Calculated properties

Al5Zn (#187) by optB86b-vdW -> electronic density of states near the Fermi level (within about 0.2 eV) 0.370 states/eV per atom
K2MgSnSe4 (#82) by DFT (PBEsol) -> CBM effective mass 0.29 mₑ
Si2CGe (#122), biaxially strained by -2.25% in the (001) plane by DFT (PBEsol) -> cell volume per atom 14 Å³/atom
MgSiO3 post-perovskite by PET-OMat-S (machine-learned potential) (remark: without LO-TO splitting) -> top zone-centre optical mode 786 cm⁻¹; vs experiment: MgSiO3 (R-3): highest zone-centre phonon = 802 cm⁻¹ (powder, 293 K, Raman spectroscopy)
PbGeSi6 (#160) by PET-MAD-S 1.6 (machine-learned potential) -> cell volume per atom 23 Å³/atom
tetragonal PbTiO3, shear strain of +0.75% between the [001] and [100] directions by PET-OMAD-S (machine-learned potential) -> strain energy per atom 0.122 meV/atom, shear component of the stress tensor 0.408 GPa
TiPd2 (#139), -2% uniaxial deformation along [001] by r2SCAN meta-GGA -> electronic density of states near the Fermi level (within about 0.2 eV) 0.646 states/eV per atom, mean Fermi speed 3.286 10⁵ m/s, strain energy per atom 2.703 meV/atom, uniaxial stress σ (positive in tension) -3.009 GPa
BaIrPdO6 (#149) by LAK -> net spin moment 0.3 Bohr magnetons per atom
Pt3Cu (#139) by HSE06 hybrid DFT (remark: doubtful: it includes the strain energy of another functional's geometry) -> formation energy per atom -0.1 eV/atom
NiRe2O8 (P-3m1), +1% biaxial strain in the (0001) plane by r2SCAN+rVV10 -> cell length a 5.699 Å, lattice constant c 5.856 Å, calculated density 5.636 g/cm³, mean distance to the closest neighbouring atom 1.749 Å, shortest Ni–X distance (X in the first shell) 1.999 Å, maximum distance from Ni to its first-shell neighbors 1.999 Å; vs experiment: unstrained NiRe2O8 (trigonal, P-3m1): a = 5.669, c = 6.144 Å
Mg4RhPd (#123) by DFT (PBEsol) (remark: without LO-TO splitting) -> top zone-centre optical mode 324 cm⁻¹
Ti5Al2 (#12) by optB88-vdW -> electronic density of states near the Fermi level (within about 0.2 eV) 1.084 states/eV per atom
Ni2AuZn (Cmmm) by DFT (PBEsol) -> bulk modulus K 186 GPa
CdGePAs (#24) by DFT (PBEsol) -> cell volume per atom 23 Å³/atom
CaZrHf2O7 (#5) by r2SCAN meta-GGA -> calculated density 5.889 g/cm³, mean distance to the closest neighbouring atom 2.000 Å, cell length a 6.846 Å, unit cell dimension b 9.189 Å, lattice constant c 5.452 Å, conventional unit-cell parameter β 99.22 degrees
NbMoCu6 (P4/mmm) by HSE06 hybrid DFT -> elastic modulus C33 196.5 GPa, elastic modulus C44 112.7 GPa, ν_VRH 0.359, polycrystalline longitudinal elastic wave velocity v_l 5.188 km/s, polycrystalline transverse sound velocity 2.435 km/s, Debye temperature (elastic) 347.1 K
CsAs (#63) by DFT (PBEsol) -> electronic density of states near the Fermi level (within about 0.2 eV) 0.477 states/eV per atom
LaPtI (#164) by rev-vdW-DF2 (remark: without LO-TO splitting) -> top zone-centre optical mode 166 cm⁻¹
In3Ga2P4Sb (#8) by GW (G0W0@r2SCAN) -> computed energy band gap 1.3 eV
Zr4Si3Ge5 (#8) by vdW-DF-cx -> electronic density of states near the Fermi level (within about 0.4 eV) 0.314 states/eV per atom
ScCo2Pb (#225) by r2SCAN+rVV10 -> electronic density of states near the Fermi level (within about 0.2 eV) 0.648 states/eV per atom, mean Fermi speed 3.388 10⁵ m/s, spin polarization near E_F -23.73 %, maximum spin magnetic moment on a single atom 1.031 μB
LaAl3 (#221) by HISS -> computed energy band gap 0.0 eV
Ti8Fe3Ni (#89) by HSEsol -> cell volume per atom 14 Å³/atom
BaMnWO6 (P312), +1% uniaxial strain along [11-20] by HSE06 hybrid DFT -> computed energy band gap 3.7 eV
Sc2InAl3N6 (#164), biaxially strained by +0.8% in the (0001) plane by SCAN0 -> cell volume per atom 10 Å³/atom
VFe3 (Pm-3m), +1% uniaxial strain along [111], other dimensions held by r2SCAN+SOC (remark: doubtful) -> electronic density of states near the Fermi level (within about 0.2 eV) 0.890 states/eV per atom, maximum spin magnetic moment on a single atom 2.393 μB, maximum magnitude of the site-projected orbital moment 0.066 μB
HfAg2 (#191) by r2SCAN meta-GGA -> calculated density 11.91 g/cm³, mean distance to the closest neighbouring atom 2.766 Å, cell length a 4.728 Å, lattice constant c 2.839 Å, mean bond length between the Ag site and its 3 nearest neighbours 2.730 Å
PtZrSe3Te (#156) by rVV10 -> lowest q = 0 optical phonon frequency ν_opt (minus sign if imaginary) 27.73 cm⁻¹
GeBiTe2Se (C2) by r2SCAN+D3(BJ) (remark: without LO-TO splitting) -> top zone-centre optical mode 300 cm⁻¹
In5PAs3Sb (#44) by r2SCAN0 -> computed min. direct gap 1.023 eV
ScTe (#194), biaxially strained by -0.8% in the (0001) plane by r2SCAN meta-GGA -> lattice strain perpendicular to the (0001) planes 0.845 %
Nb4Co3Ir (#139), -3% uniaxial deformation along [110] by r2SCAN meta-GGA -> computed energy band gap 0.0 eV